{"compound": "Ca5Pt3Au2", "space_group": "P4/mmm", "method": "DFT-r2SCAN", "volume per atom [Å³/atom]": 22}
{"compound": "Y3Mn3Ga2Ge", "space_group": "P-62m", "method": "DFT-r2SCAN", "volume per atom [Å³/atom]": 20}
{"compound": "OsOF3", "space_group": "Aem2", "method": "DFT-r2SCAN", "volume per atom [Å³/atom]": 13}
{"compound": "KNaAu2O4", "space_group": "Amm2", "method": "r2SCAN+rVV10", "volume per atom [Å³/atom]": 14}
{"compound": "PbSnAs2", "space_group": "P3m1", "method": "DFT-r2SCAN", "volume per atom [Å³/atom]": 30}
{"compound": "LiRhAs", "space_group": "P4/nmm", "method": "DFT-r2SCAN", "volume per atom [Å³/atom]": 16}
{"compound": "RbCuO", "space_group": "I4/mmm", "method": "DFT-PBE", "volume per atom [Å³/atom]": 23, "measured": "volume 22.04 Å³/atom (diffraction)"}
{"compound": "Cs4BS2I3", "space_group": "P4/mmm", "system": "non-spin-polarized", "method": "DFT-r2SCAN", "volume per atom [Å³/atom]": 44}
{"compound": "VMnFe3Al3", "space_group": "P4/nmm", "method": "DFT-r2SCAN", "volume per atom [Å³/atom]": 12}
{"compound": "Zn2TaN3", "space_group": "Cmc21", "method": "DFT-r2SCAN", "volume per atom [Å³/atom]": 13}
{"compound": "Cu2PdO3", "space_group": "C2/c", "method": "DFT-r2SCAN", "volume per atom [Å³/atom]": 11}
{"compound": "Li2NiCoO4", "space_group": "Imma", "method": "r2SCAN+U", "volume per atom [Å³/atom]": 8}
{"compound": "Li2CoH7", "space_group": "Fmm2", "method": "DFT-r2SCAN", "volume per atom [Å³/atom]": 7}
{"compound": "Tl3FeF6", "space_group": "R-3", "method": "DFT-PBE", "volume per atom [Å³/atom]": 19}
{"compound": "BaMg5Sb4", "space_group": "I-4m2", "method": "r2SCAN+rVV10", "volume per atom [Å³/atom]": 30}
{"compound": "BiOF", "space_group": "C2/m", "method": "DFT-HSE06", "volume per atom [Å³/atom]": 17, "measured": "BiOF (P4/nmm): volume 14.66 Å³/atom (diffraction)"}